According to PBE, IrRh (space group P4/mmm) ((001) in-plane biaxial strain of -2.25%) has a length of lattice vector a of 2.658 Å, a c lattice constant of 3.930 Å, a density of 17.66 g/cm3, an average distance from each atom to its closest neighbor of 2.658 Å, a smallest first-neighbour distance of iridium of 2.658 Å and a distance from iridium to the furthest atom in its first coordination sphere of 2.719 Å.
According to Stillinger-Weber (force field), wurtzite CdSe (space group P63mc) (-0.5% uniaxial strain along [0001]) has an energy difference ΔE with respect to the unstrained lattice of 0.192 meV/atom and a uniaxial stress σ (positive in tension) of -0.442 GPa.
According to MACE-MPA-0 (machine-learned potential), Fe2PdNi9 (space group Cmmm) has an average volume per atom of 12 Å^3/atom.
According to PBE0@PBE, ordered In0.75Al0.25N (space group Pm) ((100) in-plane biaxial strain of -1.5%) has a calculated band gap E_g of 2.0 eV.
According to PBEsol+D3(BJ), HgO (space group P6_3mc) (remark: doubtful: it relaxed to a cell whose proportions differ from the given one's by over 8%) has an average volume per atom of 16 Å^3/atom. In experiments on HgO (Imm2), the volume is 16.13 Å³/atom (diffraction).
At the PBE+D4 level, a nanosheet of Sb2S3 (uniaxially strained by +0.8% along a shortest lattice vector) shows a conduction band minimum below the vacuum level of 5.0 eV.
According to PBE, HfSi2C2Sn (space group Imm2) has an average volume per atom of 15 Å^3/atom.
At the PBEsol level, Sc2TiBiO6 (space group R3) shows a formation energy from the elements of -2.8 eV/atom.
At the r2SCAN level, CdZrO3 (space group Pm-3m) shows a density of 6.062 g/cm3, an average distance from each atom to its closest neighbor of 2.220 Å, a length of lattice vector a of 4.100 Å and a ⟨d_NN⟩ (Cd site, 12-fold coordination) of 2.899 Å.
According to SCAN, Cu6FeGeS8 (space group F-43m) has a net magnetic moment μ of 0.1 μ_B/atom.
According to GFN1-xTB (tight binding), Bi3SbSe6 (space group R-3m) has an average volume per atom of 26 Å^3/atom.
At the PBE+D3(BJ) level, ZrSe2 (space group P-3m1) shows a density of 5.676 g/cm3, an average distance from each atom to its closest neighbor of 2.684 Å, a length of lattice vector a of 3.736 Å, a c lattice constant of 6.032 Å and a ⟨d_NN⟩ (Zr site, 6-fold coordination) of 2.684 Å. In experiments on ZrSe2 (P-3m1), the density is 5.48 g/cm³ (hexagonal) and a = 3.774, c = 6.131 Å (hexagonal, single crystal).
According to PBEsol, H2CdGeO4 (space group Pm) ((001) in-plane biaxial strain of -3%, no out-of-plane cell relaxation) has an orientationally averaged effective hole mass (harmonic average) of 1.481 m_e, an energy difference ΔE with respect to the unstrained lattice of 18.58 meV/atom and a ⟨σ_∥⟩ (tension positive) of -11.46 GPa.
According to LDA, HfGeO4 (space group Cmmm) (remark: without LO-TO splitting) has a highest Γ-point phonon frequency of 821 cm^-1.
According to PBE0, SrBaZr2O6 (space group Fm-3m) has a calculated band gap E_g of 5.5 eV.
At the PBEsol level, HfMoN2 (space group P-3m1) ((11-20) in-plane biaxial strain of -1.6%) shows an average DOS within approximately ±0.2 eV of the Fermi level of 0.300 states/eV per atom and an average Fermi velocity of 3.656 10⁵ m/s.
According to PBE, a nanosheet of Ge5SiP6 has a conduction band minimum below the vacuum level of 4.0 eV.
According to r2SCAN, tetragonal PbTiO3 (space group P4mm) has an average volume per atom of 13 Å^3/atom. In experiments on it, the volume is 12.66 Å³/atom (90 K, diffraction).
According to PBE+U, Li4TiO4 (space group Cmcm) (uniaxial strain ε = +0.5% along [001]) (remark: doubtful: the k-points may have missed a band edge, or a crossing of bands) has a conduction-band effective mass of 2.22 m_e.
At the PBE+D3(BJ) level, Sn2S2SeTe (space group P3m1) shows a formation energy from the elements of -0.3 eV/atom.
At the PBEsol level, Ge3HfO8 (space group Immm) (uniaxial strain ε = -0.75% along [010]) shows a calculated smallest valence-to-conduction band gap at the same k-point of 1.657 eV.
According to r²SCAN+D3(BJ), Mg6SSe5 (space group R3) has a formation energy from the elements of -1.5 eV/atom.
At the PBE+D3(BJ) level, HfSSe (space group P2/m) shows a smallest first-neighbour distance of sulfur of 2.539 Å and a distance from sulfur to the furthest atom in its first coordination sphere of 2.544 Å.
According to r²SCAN+D3(BJ), TaNbW2S8 (space group P1) ((100) in-plane biaxial strain of -3%) has an energy difference ΔE with respect to the unstrained lattice of 32.22 meV/atom and a ⟨σ_∥⟩ (tension positive) of -9.372 GPa.
At the optB88-vdW level, ZrSSe (space group C2/m) (uniaxial strain ε = +1.5% along [010]) (remark: without LO-TO splitting) shows a highest Γ-point phonon frequency of 303 cm^-1.
According to r2SCAN, PbMg2SeTe2 (space group Imm2) has an average volume per atom of 35 Å^3/atom.
At the revPBE level, NaCaI3 (space group Pnma) (remark: doubtful: it includes the strain energy of another functional's geometry) shows a formation energy from the elements of -1.6 eV/atom.
At the optB88-vdW level, ordered Ba0.5Sr0.5F2 (space group R-3m) shows a lowest optical-branch frequency at the BZ center (negative for an imaginary mode) of 80.23 cm^-1.
At the PET-OMAD-S (machine-learned potential) level, Pb2SSe (space group R-3m) (+2% biaxial strain in the (11-20) plane) shows an average volume per atom of 28 Å^3/atom.
At the PBEsol level, CuAl2Se4 (space group Fd-3m) (on the lattice of CuCr2Se4) shows an average distance from each atom to its closest neighbor of 2.365 Å and a ⟨d_NN⟩ (Al site, 6-fold coordination) of 2.501 Å.
At the PBEsol level, Pt2MnSe3 (space group P-3m1) shows an average volume per atom of 19 Å^3/atom.
According to SevenNet-0+D3(BJ) (machine-learned potential), Sn2SiGeO8 (space group Imm2) has a formation energy from the elements of -1.9 eV/atom.